Compound, Space group, Case, Functional, Result, measured
TaNb₂C₃, Immm, -, DFT (PBE), ρ 9.907 g/cm3; avg. NN distance rNN 2.234 Å; unit-cell parameter a 3.168 Å; b lattice parameter 4.483 Å; c lattice constant 9.508 Å; average nearest-neighbor distance at the 6-coordinate Nb site 2.246 Å, -
AlB2-type CaSi₂, -, -, DFT (PBEsol), ρ 2.691 g/cm3; avg. NN distance rNN 2.603 Å; unit-cell parameter a 4.047 Å; c lattice constant 4.187 Å; average nearest-neighbor distance at the 12-coordinate Ca site 3.137 Å, "CaSi2 (C12, R-3m): density = 2.5 g/cm³"
Ru2GeSi, P21/m, -, DFT (PBE), ρ 8.756 g/cm3; avg. NN distance rNN 2.467 Å; unit-cell parameter a 5.861 Å; b lattice parameter 3.025 Å; c lattice constant 6.480 Å; lattice parameter β (conventional cell) 90.56 degrees, -
Sc₃GaN₄, P4/mmm, -, DFT (PBE), ρ 4.859 g/cm3; avg. NN distance rNN 2.189 Å; unit-cell parameter a 3.164 Å; c lattice constant 8.896 Å; average nearest-neighbor distance at the 6-coordinate Ga site 2.218 Å, -
Ge₂HfTiO₈, Immm, -, DFT (PBEsol), ρ 6.623 g/cm3; avg. NN distance rNN 1.928 Å; unit-cell parameter a 5.931 Å; b lattice parameter 6.450 Å; c lattice constant 6.549 Å; average nearest-neighbor distance at the 6-coordinate Ge site 1.920 Å, -
Zn2SeTe, R-3m, -, DFT-LDA, ρ 7.110 g/cm3; avg. NN distance rNN 2.665 Å; unit-cell parameter a 3.782 Å; c lattice constant 19.08 Å; average nearest-neighbor distance at the 6-coordinate Zn site 2.703 Å, -
ZnIn₂Se₄, Fmm2, -, DFT (PBEsol), ρ 5.440 g/cm3; avg. NN distance rNN 2.503 Å, ZnIn2Se4 (tetragonal): density = 5.36 g/cm³ (directly measured)
In3GaSb3As, Amm2, -, DFT (PBEsol), ρ 5.636 g/cm3; avg. NN distance rNN 2.686 Å; unit-cell parameter a 4.455 Å; b lattice parameter 8.946 Å; c lattice constant 12.63 Å; average nearest-neighbor distance at the 4-coordinate Sb site 2.769 Å, -
2H-Ge, -, 2H diamond input geometry, DFT (PBEsol), ρ 5.252 g/cm3; avg. NN distance rNN 2.458 Å; unit-cell parameter a 4.008 Å; c lattice constant 6.602 Å; minimum distance from Ge to any other atom 2.458 Å, "Ge (Fd-3m): density = 5.33 g/cm³ (300 K); Ge (P63/mmc): a = 3.986, c = 6.577 Å (nanostructure, synchrotron X-ray diffraction)"
rock-salt PbTe, Fm-3m, -, DFT (PBEsol), ρ 8.341 g/cm3; avg. NN distance rNN 3.218 Å; unit-cell parameter a 6.436 Å; average nearest-neighbor distance at the 6-coordinate Te site 3.218 Å, "density = 8242 kg/m³ (cubic, 300 K), a = 6.452 Å (300 K)"
VFe2Al, Fm-3m, -4.5% uniaxial strain along [001], DFT (PBEsol), ρ 7.193 g/cm3; avg. NN distance rNN 2.424 Å; shortest bond length from Al to its first coordination sphere 2.424 Å; longest Al bond length in the first coordination shell 2.424 Å; average strain perpendicular to the loading direction 1.107 %, -
Bi₄Se₃Te₃, Pm, -, PBE+D3(BJ), ρ 7.915 g/cm3; avg. NN distance rNN 2.891 Å; unit-cell parameter a 11.83 Å; b lattice parameter 4.229 Å; c lattice constant 12.21 Å; lattice parameter β (conventional cell) 90.78 degrees, -
TiHfC₂, R3̄m, -, DFT (PBEsol), ρ 9.379 g/cm3; avg. NN distance rNN 2.211 Å; unit-cell parameter a 3.159 Å; c lattice constant 15.39 Å; average nearest-neighbor distance at the 6-coordinate Hf site 2.268 Å, -
Ca₂SeTe, P6̄m2, -, DFT (PBEsol), ρ 4.176 g/cm3; avg. NN distance rNN 3.030 Å; unit-cell parameter a 4.228 Å; c lattice constant 7.364 Å; average nearest-neighbor distance at the 7-coordinate Ca site 3.121 Å, -
NiBN2, P-6m2, -, rev-vdW-DF2, ρ 3.594 g/cm3; avg. NN distance rNN 1.639 Å; unit-cell parameter a 2.838 Å; c lattice constant 6.459 Å; average nearest-neighbor distance at the 3-coordinate Ni site 1.639 Å, -
SnSi₃Ge₄, P4̄3m, (001)-plane biaxial strain: -1%, DFT (PBEsol), ρ 4.537 g/cm3; avg. NN distance rNN 2.431 Å; shortest bond length from Ge to its first coordination sphere 2.411 Å; longest Ge bond length in the first coordination shell 2.563 Å; strain along the (001) plane normal 0.811 %, -